* tetragonal ordered Ge0.5Si2.5N4 (I-4, no. 82): PET-OMAD-S+D3(BJ) (machine-learned potential) V/N 9.7 Å³ per atom
* cubic calcium ruthenium trioxide (Pm-3m, no. 221): PBEsol ΔH_f -1.75 eV/atom
* tetragonal HfNbC2 (P4/mmm, no. 123): PBEsol V/N 11.6 Å³ per atom
* tetragonal Cu3Br2I (I4/mmm, no. 139): PBE (remark: doubtful) DOS near E_F (about ±0.2 eV) 0.216 states/eV per atom
* hexagonal ordered Ta0.5Nb0.5C (P-6m2, no. 187): PBE ΔH_f -0.48 eV/atom
* Al5P4As (I-4m2): GFN1-xTB (tight binding) elastic stiffness c44 47.22 GPa, Poisson's ratio ν_H in the Hill approximation 0.277, calculated Vickers hardness (empirical relation) 5.459 GPa, longitudinal acoustic velocity (polycrystalline average) 6.743 km/s, transverse acoustic velocity v_T in polycrystalline form 3.743 km/s, Debye characteristic temperature from elastic data 446.6 K
* monoclinic ordered Sc1.5Al1.5YN4 (Cm, no. 8), under biaxial strain of -2.4% in the (010) plane: PBE V/N 11.3 Å³ per atom
* tetragonal NbRu (P4/mmm, no. 123), uniaxially strained by -2.4% along [110]: PET-OMat-S (machine-learned potential) strain energy per atom 3.494 meV/atom, uniaxial stress σ (positive in tension) -2.769 GPa
* Al2AsP (R3m): GFN1-xTB (tight binding) V/N 21.4 Å³ per atom
* rhombohedral LaScY2O6 (R3, no. 146): LDA (remark: doubtful) electron band mass 0.74 m₀
* orthorhombic LiCr3O8 (Pnnm, no. 58): r2SCAN (remark: not the ground state) largest on-site spin moment 2.302 μ_B
* tetragonal ordered Cd0.5Zn0.5Se (P-4m2, no. 115): PET-OMAD-S (machine-learned potential) lowest ω_opt(Γ) (< 0 if imaginary) 54.36 cm-1
* cubic rubidium hexachlorostannate(IV) (Rb2SnCl6) (Fm-3m, no. 225), lattice fixed to that of Rb2SnBr6: r2SCAN0 calculated smallest valence-to-conduction band gap at the same k-point 5.156 eV
* LaLuAl2O6 (I-42m), +3% biaxial strain in the (001) plane: r2SCAN out-of-plane strain ε_⊥ for the (001) orientation -2.079 %
* rhombohedral ordered Ga1.5Al0.5Se3 (R3, no. 146): PBEsol calculated energy gap 0.00 eV
* monoclinic LiMn2N2F2 (Cm, no. 8), under biaxial strain of -0.5% in the (001) plane: PBE+U (remark: not the ground state; doubtful) harmonic mean of the directional hole effective masses 6.707 m₀
* hexagonal Ti4ZnGaC2 (P-6m2, no. 187): vdW-DF2 ΔH_f -0.66 eV/atom
* monoclinic SnGe2STe2 (Cm, no. 8), +2% axial strain along [010] at fixed cross-section: LDA calculated energy gap 0.53 eV
* cubic LiSrTiH6 (F-43m, no. 216): HSE06 calculated energy gap 0.00 eV
* orthorhombic Sc2GaAl2Sb5 (Imm2, no. 44): LDA ΔH_f -0.26 eV/atom
* trigonal MgGe2TiO5 (P3m1, no. 156): r2SCAN+rVV10 ΔH_f -1.95 eV/atom
* tetragonal IrMn (P4/mmm, no. 123), under biaxial strain of +1.2% in the (001) plane: SCAN V/N 13.1 Å³ per atom; vs experiment: unstrained IrMn (P4/mmm): volume 13.53 Å³/atom (diffraction)
* Ga2AlAs3 (Imm2), -2% biaxial strain in the (001) plane: PBEsol (remark: without LO-TO splitting) maximum zone-center phonon frequency (no LO-TO splitting) 369 cm-1
* trigonal ReVS2Se2 (P3m1, no. 156): LDA DOS near E_F (about ±0.2 eV) 0.737 states/eV per atom
* monoclinic ordered Mg0.5Zn0.5WO4 (P2, no. 3), under biaxial strain of -2% in the (001) plane: PBEsol calculated energy gap 2.98 eV
* MnFe (Pm-3m): LDA magnetic moment 1.45 μ_B/atom
* cubic SrTiO3 (Pm-3m), at 10 GPa: GW (G0W0 from PBE) calculated energy gap 3.44 eV; vs experiment: SrTiO3 (Pm-3m) at ambient pressure: band gap 3.2 eV (powder, photoelectrochemical photocurrent spectrum)
* monoclinic Hf2WSiO8 (Pm, no. 6): PET-OMat-S (machine-learned potential) V/N 11.4 Å³ per atom
* tetragonal SrPbBr4 (P4/nmm, no. 129), external pressure of 4 GPa: rev-vdW-DF2 V/N 27.4 Å³ per atom
* cubic AgIn (Pm-3m, no. 221): WC DOS near E_F (about ±0.2 eV) 0.391 states/eV per atom
* monoclinic Au2CoSn (C2/m, no. 12), external pressure of 0.5 GPa: PBE (remark: doubtful: it relaxed to a cell whose proportions differ from the given one's by over 8%) calculated energy gap 0.00 eV
* tetragonal Cs2NaAuCl6 (I4/mmm, no. 139), under biaxial strain of +2.4% in the (110) plane: PBE+D3(BJ) strain energy per atom 3.583 meV/atom, average in-plane stress (σ_xx + σ_yy)/2 (tensile > 0) 0.724 GPa